Computed values

Formula & Symmetry & System & Functional & Cell volume per atom [A^3/atom] & measured \\
\hline
SrSnHf2O6 & P4/mmm & at 4 GPa & PET-OMAD-S (machine-learned potential) & 13 & - \\
HfTi$_{2}$VSi$_{4}$ & Pmm2 & - & DFT-PBE & 15 & - \\
NbVW$_{2}$ & Cm & - & DFT-PBEsol & 16 & - \\
ordered ZnS$_{0.5}$Te$_{0.5}$ & R3m & +0.75% uniaxial strain along [0001] & DFT-PBEsol & 24 & - \\
NdFeCuSi$_{3}$ & P-6m2 & - & PET-OMat-S (machine-learned potential) & 15 & - \\
Sr$_{2}$Ni$_{5}$Cd$_{5}$ & P-6m2 & - & SevenNet-l3i5 (machine-learned potential) & 20 & - \\
B2 AgMg & Pm-3m & - & WC & 18 & volume 17.64 Å³/atom (diffraction) \\
In$_{4}$GaP$_{2}$As$_{3}$ & R3m & +0.5% biaxial strain in the (11-20) plane & GFN1-xTB (tight binding) & 26 & - \\